{"formula": "tetragonal Te4 Zr1", "sg": "P4/mcc", "xc": "PBEsol + SOC", "ρ_a(300 K) [μΩ-cm]": 72, "resistivity ρ_c at T = 300 K [μΩ-cm]": 59}
{"formula": "Pd5ZnP", "sg": "P4/mmm", "xc": "r²SCAN", "ρ_a(300 K) [μΩ-cm]": 13, "resistivity ρ_c at T = 300 K [μΩ-cm]": 11}
{"formula": "tetragonal Gd1 Mn1 Si1", "sg": "P4/nmm", "xc": "PBEsol", "ρ_a(300 K) [μΩ-cm]": 120, "resistivity ρ_c at T = 300 K [μΩ-cm]": 71}
{"formula": "tetragonal Ba1 Ni1 Sn3", "sg": "I4mm", "xc": "PBEsol + SOC", "ρ_a(300 K) [μΩ-cm]": 18, "resistivity ρ_c at T = 300 K [μΩ-cm]": 25}
{"formula": "tetragonal Ru4 Ti5 Zn1", "sg": "P4/mmm", "xc": "r²SCAN", "ρ_a(300 K) [μΩ-cm]": 13, "resistivity ρ_c at T = 300 K [μΩ-cm]": 33}
{"formula": "orthorhombic Nb (niobium)", "sg": "Cccm", "xc": "r²SCAN", "ρ_a(300 K) [μΩ-cm]": 31, "b-axis resistivity at 300 K [μΩ-cm]": 30, "resistivity ρ_c at T = 300 K [μΩ-cm]": 62, "lab value": "Nb (Im-3m): resistivity 13.1 μΩ cm (293 K), resistivity 14.5 μΩ cm (295 K)"}
{"formula": "LaCu", "sg": "Pnma", "xc": "r²SCAN", "ρ_a(300 K) [μΩ-cm]": 62, "b-axis resistivity at 300 K [μΩ-cm]": 110, "resistivity ρ_c at T = 300 K [μΩ-cm]": 100}
{"formula": "tetragonal B2 Mn1 W2", "sg": "P4/mbm", "xc": "PBEsol", "ρ_a(300 K) [μΩ-cm]": 22, "resistivity ρ_c at T = 300 K [μΩ-cm]": 37}
{"formula": "tetragonal B2 Fe5 Si1", "sg": "I4/mcm", "xc": "PBEsol", "ρ_a(300 K) [μΩ-cm]": 62, "resistivity ρ_c at T = 300 K [μΩ-cm]": 91, "lab value": "resistivity 120 μΩ cm (polycrystal, 295 K)"}
{"formula": "Fe6Si", "sg": "R-3m", "xc": "PBEsol", "ρ_a(300 K) [μΩ-cm]": 20, "resistivity ρ_c at T = 300 K [μΩ-cm]": 58}
{"formula": "hexagonal Mg1 Pd1 Y1", "sg": "P6̄2m", "xc": "r²SCAN", "ρ_a(300 K) [μΩ-cm]": 82, "resistivity ρ_c at T = 300 K [μΩ-cm]": 36}
{"formula": "La2Ir2Cu", "sg": "Immm", "xc": "r²SCAN", "ρ_a(300 K) [μΩ-cm]": 29, "b-axis resistivity at 300 K [μΩ-cm]": 62, "resistivity ρ_c at T = 300 K [μΩ-cm]": 50}
{"formula": "tetragonal C2 Nb1 Ta1", "sg": "P4/mmm", "xc": "r²SCAN", "ρ_a(300 K) [μΩ-cm]": 22, "resistivity ρ_c at T = 300 K [μΩ-cm]": 21}
{"formula": "CaMnCoGe2", "sg": "I-4m2", "xc": "PBEsol", "ρ_a(300 K) [μΩ-cm]": 30, "resistivity ρ_c at T = 300 K [μΩ-cm]": 23}
{"formula": "Ca2NiSi3", "sg": "Fmmm", "xc": "r²SCAN", "ρ_a(300 K) [μΩ-cm]": 23, "b-axis resistivity at 300 K [μΩ-cm]": 65, "resistivity ρ_c at T = 300 K [μΩ-cm]": 19}
{"formula": "CoGa4Al", "sg": "I4/mcm", "xc": "r²SCAN", "ρ_a(300 K) [μΩ-cm]": 100, "resistivity ρ_c at T = 300 K [μΩ-cm]": 71}